| compound | space group | case | theory | remark | result | lab value |
|---|---|---|---|---|---|---|
| Ti₂N | P3̄m1 | - | r2SCAN | the magnetic order is undecided | maximum local moment m_max 0.11 μB; magnetization 0.14 T; unsigned degree of spin polarisation at EF 31 %; energy gain of the FM state over the most stable alternative spin configuration 3.2 meV per magnetic atom | - |
| Cs₂Hf₆P₃Te₆ | P3̄1m | - | r²SCAN+rVV10 | - | total magnetic moment per atom 0.00 μ_B/atom | - |
| TlInS2 | P212121 | - | r²SCAN+rVV10 | - | cell volume per atom 27.1 A^3/atom | TlInS2 (P63/mmc): volume = 23.43 Å³/atom (diffraction) |
| Hg₂GeTe₃Se | P4̄ | - | r2SCAN | - | calculated density 6.92 g/cm3; energy above the lowest-energy combination of other phases 26 meV atom⁻¹; cohesive energy per atom 2.19 eV atom⁻¹ | - |
| CaMg₅Ni₂O₈(001) surface | I4/mmm | against: Si | HSE06, as a correction to r²SCAN+U+rVV10 | from the mean of two faces 0.6 eV apart | HSE06 ionization potential 5.45 eV; HSE06 electron affinity 0.68 eV | - |
| Y₃In₂ | P4/mbm | - | r2SCAN | - | theoretical energy band gap 0.00 eV | - |
| AgCO₃(110) surface | Cmcm | - | r2SCAN | - | IP 6.71 eV | - |
| Sc₃Zr₆C₈ | P3m1 | - | r2SCAN | - | cell volume per atom 13.9 A^3/atom | - |
| BiAuO₂ | P2₁/m | - | HSE06 with spin-orbit coupling | - | minimum direct gap minus fundamental gap from HSE06 with spin-orbit coupling 0.64 eV; Eg(HSE06) − Eg(HSE06+SOC) 0.27 eV | - |
| Cs2NdTbTe4 | Pmma | - | r2SCAN | - | formation energy per atom -1.68 eV atom⁻¹ | - |
| Co₇Ge₂ | P2₁/m | - | r2SCAN | - | elastic shear modulus 67 GPa; tensile modulus 179 GPa | - |
| CsRhGeSeS₃ | R3̄ | - | r2SCAN | - | formation energy per atom -0.77 eV atom⁻¹ | - |
| NaInGeO4 | Pnma | - | r2SCAN | - | cell volume per atom 12.7 A^3/atom | - |
| Y2Mn3Te3O18 | R32 | - | r²SCAN+rVV10 | - | elastic shear modulus 62 GPa; tensile modulus 160 GPa | - |
| CoNi₃ | Cmmm | - | r2SCAN | - | total magnetic moment per atom 1.01 μ_B/atom | Co0.25Ni0.75 (alloy, Fm-3m): saturation moment per atom = 0.89 μB |
| W₂Pt₂C | R3̄m | - | r2SCAN | - | theoretical energy band gap 0.00 eV | - |